DFT-PBEsol run on trigonal Ga3N2As in P3m1, No. 156 finished: volume = 14.7 Å³ per atom
DFT-r2SCAN run on TiNbN2 in I41/amd (remark: doubtful: it includes the strain energy of another functional's geometry) finished: energy relative to the C2/m structure = 11.50 meV/atom
SCAN run on monoclinic HfNbV2Se8 in P2/m, No. 10 (remark: doubtful: the cells may differ in a second way, such as a distortion that only some of them made, so their differences needn't come from the stated change) finished: density of states within about 0.4 eV of the Fermi level = 0.354 states/eV per atom, spin polarisation near the Fermi level = 64.47 %, largest spin moment on one atom = 1.625 μB
PET-OMat-S (machine-learned potential) run on monoclinic RhCu2Al6 in C2/m, No. 12 (remark: without LO-TO splitting) finished: highest zone-center phonon = 389 cm⁻¹
DFT-PBE run on GdYO2 in R3m, -2% biaxial strain in the (0001) plane (remark: doubtful) finished: density of states within about 0.2 eV of the Fermi level = 0.759 states/eV per atom, spin polarisation near the Fermi level = 10.63 %
DFT-PBEsol run on orthorhombic ordered CdSe0.75Te0.25 in Pmm2, No. 25, on the lattice of Hg4Se3Te finished: mean distance to the nearest neighbour = 2.680 Å, mean distance from the Cd site to its 4 nearest neighbours = 2.703 Å
DFT (LDA) run on tetragonal ordered Hg0.5Zn0.5S0.5Se0.5 in P4/mmm, No. 123 finished: volume = 19.1 Å³ per atom
DFT-r2SCAN run on Ni2MnGa in Fm-3m finished: density of states within about 0.2 eV of the Fermi level = 0.677 states/eV per atom, mean Fermi velocity = 4.366 10⁵ m/s, spin polarisation near the Fermi level = -48.00 %, largest spin moment on one atom = 3.694 μB; vs measured: ordered moment 3.86 μB (L2_1, for Mn)
r2SCAN+rVV10 run on hexagonal WO2 in P63/mmc, No. 194 finished: shear modulus (Hill average) = 68.85 GPa, Young's modulus (Hill average) = 173.5 GPa, elastic constant C11 = 573.2 GPa, elastic constant C12 = 193.9 GPa, elastic constant C13 = 13.65 GPa
PBE+U run on orthorhombic Na2Ni2F7 in Imma, No. 74 finished: largest spin moment on one atom = 2.320 μB
DFT (LDA) run on cubic BaZrO3 in Pm-3m, No. 221, at 4.5 GPa finished: static dielectric constant = 53.1; vs measured: BaZrO3 (Pm-3m) at ambient pressure: static permittivity 40 (ceramic, at 7 GHz)
PET-OMAD-S (machine-learned potential) run on In2B3P5 in Imm2 finished: volume = 16.0 Å³ per atom
PBE0@PBE run on orthorhombic W3TeO12 in Pmmm, No. 47 finished: calculated smallest direct gap = 3.476 eV
rSCAN run on monoclinic LiCaHGeO4 in P21, No. 4, on the lattice of LiCaHSiO4 finished: electron effective mass = 0.49 electron masses
DFT-PBEsol run on trigonal MgHgZnS3 in P3m1, No. 156, -0.8% biaxial strain in the (0001) plane (remark: without LO-TO splitting) finished: highest zone-center phonon = 368 cm⁻¹
SevenNet-l3i5 (machine-learned potential) run on AgAl3 in C2/m, -1.6% biaxial strain in the (001) plane finished: energy relative to the unstrained cell = 1.325 meV/atom, mean in-plane stress, positive in tension = -0.805 GPa
PBE+D3(BJ) run on mitrofanovite Pt3Te4 in R-3m, +2% biaxial strain in the (0001) plane finished: lattice constant a = 4.082 Å, lattice constant c = 34.03 Å, density = 11.11 g/cm³, mean distance to the nearest neighbour = 2.667 Å, shortest distance from Pt to its first shell of neighbours = 2.635 Å, longest distance from Pt to its first shell of neighbours = 2.743 Å; vs measured: unstrained Pt3Te4 (trigonal layered mitrofanovite, R-3m): a = 3.99, c = 35.4 Å (single crystal, hexagonal setting, synchrotron X-ray diffraction)
LAK run on GeBi2STe3, sheet, +4.5% uniaxial strain in its plane, at right angles to a shortest lattice vector (remark: doubtful) finished: ionization energy = 5.38 eV
DFT (LDA) run on monoclinic GeWSe4 in P2/m, No. 10 finished: formation energy = -0.24 eV per atom
GFN1-xTB (tight binding) run on MoSe2, freestanding sheet, -2% biaxial strain in its plane finished: calculated smallest direct gap = 1.537 eV
DFT-PBE run on In3AlNSb3 in Pmm2 finished: volume = 28.8 Å³ per atom
DFT-PBEsol run on SnSi3 in R3m, +1.5% biaxial strain in the (0001) plane finished: strain normal to the (0001) plane = -0.675 %
DFT-PBE run on KCrF3 in C2/m finished: volume = 15.2 Å³ per atom; vs measured: volume 14.55 Å³/atom (diffraction)
DFT-PBEsol run on orthorhombic ordered Ge0.5Si0.5O2 in Cmmm, No. 65 finished: volume = 8.7 Å³ per atom
PBE+U run on VIr2NbO8 in Pm finished: spin polarisation near the Fermi level = 2.79 %, largest spin moment on one atom = 1.670 μB
DFT-PBEsol run on FeAsS in P21/c, -1.5% biaxial strain in the (001) plane finished: volume = 13.5 Å³ per atom; vs measured: unstrained FeAsS (P21/c): volume 14.62 Å³/atom (diffraction)
EAM (force field) run on sigma-phase Ta2Al, -0.5% uniaxial strain along [110] finished: volume = 18.1 Å³ per atom
revPBE+D3(BJ) run on cubic AlAs in Fm-3m, No. 225, on the lattice of AlP finished: bulk modulus = 164 GPa; vs measured: unstrained AlAs (F-43m): bulk modulus 77.2 GPa
DFT (LDA) run on trigonal Sc3B5N8 in P3m1, No. 156 (remark: doubtful: it includes the strain energy of another functional's geometry) finished: formation energy = -0.79 eV per atom
DFT-PBEsol run on monoclinic ScAlO3 in C2/c, No. 15 finished: electron effective mass = 2.64 electron masses
DFT-r2SCAN run on tetragonal WGeSi in I4mm, No. 107, at 6 GPa finished: volume = 13.8 Å³ per atom
DFT-PBE run on orthorhombic PtSi, -3.6% biaxial strain in the (001) plane, other dimensions held finished: energy relative to the unstrained cell = 53.69 meV/atom, mean in-plane stress, positive in tension = -17.00 GPa